Computed values

crystal, space group, method, result, experiment
PtHg2, P4/mmm, vdW-DF3-opt2, E_form -0.03 eV per atom, "formation enthalpy = -44.4 kJ/mol, or -0.1534 eV/atom (quoted)"
YB6, Pm-3m, PBE+D3, bulk modulus K 179 GPa, "bulk modulus = 165.9 GPa (cubic CaB6-type, 300 K, synchrotron X-ray diffraction in diamond anvil cell)"
YAg2, I4/mmm, r²SCAN0, E_form -0.31 eV per atom, formation enthalpy = -79.8 kJ/mol (high-temperature direct synthesis calorimetry)
L12 Zr3Al, -, vdW-DF3-opt2, μ_spin(Zr) 0.00 μ_B, -
Fe3Al2Si3O12 garnet, -, BEEF-vdW, μ_spin(Fe) 3.49 μ_B, -
Cs2Hg3S4, Ibam, HSE, lattice parameter along the a axis 6.392 Å; b-axis lattice constant 11.787 Å; unit-cell parameter c 14.631 Å, "a = 6.278, b = 11.601, c = 14.431 Å (293 K, diffraction, on the paper's own axes)"
B1 CaTe, -, r²SCAN+D4, bulk modulus K 41 GPa, bulk modulus = 41.8 GPa (high-pressure X-ray diffraction)
akimotoite (MgSiO3), -, LDA, bulk modulus K 215 GPa, "bulk modulus = 219 GPa (single crystal, high-pressure single-crystal X-ray diffraction)"
PrNi5, P6/mmm, revPBE+D3, "sound velocity, longitudinal 5.37 km s⁻¹; transverse sound speed cT 2.91 km s⁻¹; T_Debye 404 K", Debye temperature = 334 K (calorimetric)
CeRh3, Pm-3m, optB86b-vdW, lattice parameter along the a axis 4.031 Å, a = 4.02 Å (Cu3Au type)
half-Heusler NbFeSb, -, r²SCAN+rVV10, elastic stiffness coefficient c33 351 GPa; elastic stiffness coefficient c44 73.7 GPa; elastic stiffness coefficient c66 73.7 GPa, -
tetragonal CsAuBr3 perovskite, I4/mmm, GGA-PBEsol, lattice parameter along the a axis 7.640 Å; unit-cell parameter c 11.294 Å, "a = 7.759, c = 11.308 Å (tetragonal distorted perovskite, powder X-ray diffraction)"